DFT results

PET-OMat-S (machine-learned potential) gives tetragonal V3Co2 (space group #123) (remark: without LO-TO splitting) a highest-frequency Γ mode without LO–TO splitting of 316 cm⁻¹.
SevenNet-0 (machine-learned potential) predicts that BaNb3O8 (space group P21/m) (remark: without LO-TO splitting) has a highest-frequency Γ mode without LO–TO splitting of 794 cm⁻¹.
r2SCAN+D3(BJ) predicts that CF3I (space group Cmce) (at 1.5 GPa) (remark: without LO-TO splitting) has a highest-frequency Γ mode without LO–TO splitting of 1176 cm⁻¹.
MACE-MPA-0 (machine-learned potential) predicts that orthorhombic NbMoPtNi (space group #47) (remark: without LO-TO splitting) has a highest-frequency Γ mode without LO–TO splitting of 209 cm⁻¹.
PET-OMAD-S (machine-learned potential) gives tetragonal NbVO5 (space group #129) (remark: without LO-TO splitting) a highest-frequency Γ mode without LO–TO splitting of 964 cm⁻¹.
PET-OMat-S (machine-learned potential) gives tetragonal Cd2PbSiP4 (space group #121) (remark: without LO-TO splitting) a highest-frequency Γ mode without LO–TO splitting of 448 cm⁻¹.
HSE06+D3(BJ) predicts that C24H12 (space group P21/c) (at 3 GPa) (remark: without LO-TO splitting) has a highest-frequency Γ mode without LO–TO splitting of 3287 cm⁻¹.
r2SCAN gives hexagonal NiCo6Ge (space group #187) (remark: without LO-TO splitting) a highest-frequency Γ mode without LO–TO splitting of 294 cm⁻¹.
PET-MAD-S 1.6 (machine-learned potential) gives TiMo3N4 (space group P2/m) (remark: without LO-TO splitting) a highest-frequency Γ mode without LO–TO splitting of 538 cm⁻¹.
PET-OMat-S (machine-learned potential) predicts that rhombohedral Co3Ni2AgSb6 (space group #148) (remark: without LO-TO splitting) has a highest-frequency Γ mode without LO–TO splitting of 245 cm⁻¹.
r2SCAN predicts that tetragonal MnPt5Ga4 (space group #123) (remark: without LO-TO splitting) has a highest-frequency Γ mode without LO–TO splitting of 243 cm⁻¹.
PET-MAD-S 1.6+D3(BJ) (machine-learned potential) predicts that CO2-III (space group Cmce) (+0.75% biaxial strain in the (010) plane) (remark: without LO-TO splitting) has a highest-frequency Γ mode without LO–TO splitting of 2304 cm⁻¹. Experiment gives CO2 (alpha-CO2 (cubic), Pa-3) a highest zone-centre phonon of 2344 cm⁻¹ (film, 65 K, infrared transmission spectroscopy).